First-principles data

trigonal Cd1 Se1 Te3 Zn3 [P3m1, No. 156], at 1.5 gigapascals | Stillinger-Weber (force field) (remark: without LO-TO splitting) | top zone-centre optical mode 307 cm⁻¹
Al4HfZrC5 [R3m] | MACE-MPA-0 (machine-learned potential) | G_VRH 111.8 GPa | VRH Young's modulus 281.3 GPa | C11 365.5 GPa | C12 142.6 GPa | C13 98.25 GPa | C33 340.8 GPa
orthorhombic ordered W0.5Mo0.5O3 [Imma, No. 74], at 4.5 gigapascals | HSE06@PBE | calculated band gap 1.81 eV
hexagonal H3 O9 P3 Sc2 [P63/m, No. 176] | r²SCAN | calculated band gap 5.33 eV
cubic Ni1 Sn1 Zr1 [F-43m, No. 216], at the lattice parameters of ZrPtSn | GGA-PBEsol | calculated band gap 0.42 eV; vs measured: unstrained Ni1 Sn1 Zr1 (half-Heusler, F-43m): band gap = 0.45 eV (single crystal, optical reflectivity with Kramers-Kronig analysis)
hexagonal C2 Hf1 Si1 [P63mc, No. 186] | PBE+SOC | effective mass of electrons 0.55 m_e
hexagonal Al2 Ga1 In1 O6 [P-6m2, No. 187] | GGA-PBEsol | mean atomic volume 11.0 Å3/atom
H2TeO3 [P1] | r2SCANh | calculated direct gap E_g,dir 4.834 eV
tetragonal Nb1 O6 Sr2 Ti1 [P4/mmm, No. 123] | GGA-PBE | ΔH_f -3.01 eV atom⁻¹
cubic TiO2 [Fm-3m, No. 225] | MACE-MPA-0 (machine-learned potential) | lowest zone-center optical phonon frequency (negative if imaginary) 147.7 cm⁻¹
orthorhombic Cr2 Mg1 O4 [Cmc21, No. 36] | GGA-PBE | maximum spin magnetic moment on a single atom 2.298 Bohr magnetons; vs measured: Cr2 Mg1 O4 (phase not stated): ordered moment = 2.63 μB (for Cr, 4.2 K)
orthorhombic As3 Ga1 In3 Sb1 [Pmm2, No. 25] | PBE+D3(BJ) (remark: doubtful: it includes the strain energy of another functional's geometry) | ΔH_f -0.14 eV atom⁻¹
TaNb2N3 [P21/m] | r²SCAN | density of states N(E) averaged over approximately E_F ± 0.4 eV 0.391 states/eV per atom
In4Se3S [P-6m2] | LDA | mean atomic volume 27.4 Å3/atom
rhombohedral Fe1 In2 O6 Ru1 [R3, No. 146], at the lattice parameters of Bi2RuFeO6 | GGA-PBEsol (remark: doubtful) | magnetization M 0.31 μ_B/atom
tetragonal Fe6 Ni1 Pd1 [P4/mmm, No. 123], (001) in-plane biaxial strain of -4.5%, no out-of-plane cell relaxation | PET-OMat-S (machine-learned potential) | strain energy per atom 26.05 meV/atom | avg. in-plane stress (+ = tension) -0.942 GPa
TiMo3Se4Te4 [P3m1], -2% biaxial strain in the (0001) plane | PBE+rVV10L | density of states N(E) averaged over approximately E_F ± 0.4 eV 0.342 states/eV per atom
orthorhombic N2 O1 Ti2 [Cmc21, No. 36] | RPBE | effective mass of electrons 0.96 m_e
orthorhombic ordered Ge0.5Si0.5O2 [Cmmm, No. 65], at 6 gigapascals | GGA-PBEsol (remark: without LO-TO splitting) | top zone-centre optical mode 900 cm⁻¹
monoclinic ordered Ga0.875Al0.125As [Cm, No. 8], +2% (100) biaxial strain | GFN1-xTB (tight binding) | mean atomic volume 24.4 Å3/atom
tetragonal Ba2 Nb1 O6 Sc1 [P4/mmm, No. 123], +1.6% (001) biaxial strain | r²SCAN | out-of-plane strain ε_⊥ for the (001) orientation -0.939 %
Ir2Pd4Ge2Si [Pm] | GGA-PBE | calculated band gap 0.00 eV
trigonal Cd2 Hg2 S3 Te1 [P3m1, No. 156] | PBE+D3 (remark: without LO-TO splitting) | top zone-centre optical mode 281 cm⁻¹
trigonal Hf1 O9 Sr3 Ti2 [P-3m1, No. 164], -3% (0001) biaxial strain | MACE-MPA-0 (machine-learned potential) | strain energy per atom 25.17 meV/atom | avg. in-plane stress (+ = tension) -10.77 GPa